DFT results

(010)-oriented SbPO$_4$ surface (P2$_1$/m), 10.9 Å thick film
functional: PBE+D3
theoretical min. direct gap: 3.735 eV

Ge$_2$Al$_2$S$_5$ (P$\bar{3}$m1)
functional: vdW-DF-C09
atomic volume: 19 Å^3/atom

HfTiNO (R3m)
functional: MACE-MPA-0 (machine-learned potential)
Hill-averaged shear modulus G$_H$: 77.40 GPa
polycrystalline Young's modulus (Hill): 206.1 GPa
single-crystal elastic constant C11: 304.0 GPa
single-crystal elastic constant C12: 147.5 GPa
single-crystal elastic constant C13: 159.9 GPa
single-crystal elastic constant C33: 291.9 GPa

(11$\bar{2}$0)-oriented NaFeO$_2$ surface (R$\bar{3}$m), 7.1 Å thick film
functional: LDA
film thickness (nucleus to nucleus): 6.288 Å

B82-Zr2Al (P63/mmc), (11-20) surface, 9.7 Å film
functional: PBE
mean density of states in a window of roughly ±0.2 eV centred on E$_F$: 1.159 states/eV per atom

(110)-oriented Rb$_2$SiF$_6$ surface (Fm$\bar{3}$m), 6.1 Å thick film
functional: PBE
E$_{vac}$ − E$_{VBM}$: 7.9 eV

BiSbSe$_3$ (R3m), sheet, 1L nanosheet
functional: PBE+D3(BJ)
average distance from each atom to its closest neighbor: 2.857 Å
geometric thickness (center to center of the outermost atoms): 6.972 Å
unit-cell edge length a: 4.059 Å

ordered Sn$_{0.75}$Si$_{0.25}$O$_2$ (C2/m)
functional: SevenNet-l3i5+D3(BJ) (machine-learned potential)
Hill-averaged shear modulus G$_H$: 102.9 GPa
polycrystalline Young's modulus (Hill): 262.8 GPa

W2Cr2PN3 (P3m1)
functional: PBE
atomic volume: 10 Å^3/atom

W3Mo2 (C2/m), (100) surface, 13.0 Å film
functional: PBE
average distance from each atom to its closest neighbor: 2.647 Å
film thickness (nucleus to nucleus): 11.31 Å
minimum atomic pair distance r$_{min}$: 2.560 Å

(001)-oriented rock-salt TiC surface (Fm$\bar{3}$m), 12.9 Å thick film
functional: LDA
WF: 4.9 eV
measured: work function = 3.8 eV ((001) face, experiment quoted from Oshima et al.)

Al2TaNbN4O2 (P1), neutral N vacancy (site 4 of 4), 30-atom cell, from the pure elements
functional: PET-OMat-S+D3(BJ) (machine-learned potential)
E$_{form}$: 3.7 eV

In$_2$Ga$_3$Al$_2$As$_7$ (P1), nickel substituting for gallium (site 3 of 3), 1 out of 6
functional: PBEsol
remark: doubtful
net spin magnetization integrated over the cell: 0.221 μ_B
largest single-site spin moment (m$_{max}$): 0.094 μ_B

GeSb$_2$S$_2$Te$_2$ (R3m), lead substituting for antimony (next to 3 S and 3 Te), 1 out of 8
functional: rev-vdW-DF2
substitutional energy: -0.4 eV

ordered Hf$_{0.75}$Zr$_{0.25}$SSe (Pm), sheet, 1L nanosheet
functional: rSCAN
E$_{vac}$ − E$_{VBM}$: 6.1 eV

AuPdSn2 (P-3m1), (11-20) surface, 4.2 Å film
functional: LDA
WF: 4.5 eV